NaScO2 (R-3m)
functional: mTASK
computed Eg (direct): 5.542 eV

InBr (#221)
functional: GW (G₀W₀@HSE06)
computed Eg (direct): 2.241 eV
experiment: InBr (Cmcm): smallest direct gap 2.33 eV (2 K, polarised reflection)

Ba2AlSbO6 (#225)
functional: GW (G₀W₀@PBE)
computed Eg (direct): 3.324 eV

C12H4Cl4S4 (P21/c)
functional: mTASK
computed Eg (direct): 3.058 eV

Hf4ZrSnN8 (#38), uniaxially strained by +2.4% along [010]
functional: r²SCAN
computed Eg (direct): 0.896 eV

TiSn2O6 (#162), cell parameters taken from ZrSn2O6
functional: evGW0@PBEsol
computed Eg (direct): 3.898 eV

O3-NaCoO2, uniaxially strained by +1% along [1-100]
functional: GW (G₀W₀@PBEsol)
computed Eg (direct): 1.768 eV

ScCl3 (#176)
functional: PBEsol+U
computed Eg (direct): 3.087 eV

NaCu3Se2 (#166), cell parameters taken from NaCu3Te2
functional: TASK
computed Eg (direct): 0.893 eV

Ga2Se2Te (#109), -0.75% equibiaxial strain in (001)
functional: evGW0@r²SCAN
computed Eg (direct): 3.156 eV

crystalline borazine (BNH2), under 2 GPa pressure
functional: HISS
computed Eg (direct): 7.158 eV
harmonic average of the effective mass of holes over crystal directions: 5.792 mₑ

KPH (P1), -1.5% uniaxial strain along [100]
functional: evGW0@r²SCAN
computed Eg (direct): 3.973 eV

Be2HgZnTeSe3 (Cm), +1.6% biaxial strain in the (001) plane, other dimensions held
functional: PBEsol
computed Eg (direct): 0.509 eV

Mg2CdHgTe4 (#82), (001)-plane biaxial strain: +3%, cell clamped out of plane
functional: HSE06
computed Eg (direct): 1.647 eV
harmonic average of the effective mass of holes over crystal directions: 0.329 mₑ
strain energy: 14.58 meV atom⁻¹
mean in-plane stress (negative in compression): 2.175 GPa

C4H8I4Sn (P-421c), +1.5% biaxial strain in the (110) plane, other dimensions held
functional: LDA
computed Eg (direct): 3.011 eV

YCuSTe (R-3m)
functional: r²SCAN
computed Eg (direct): 1.567 eV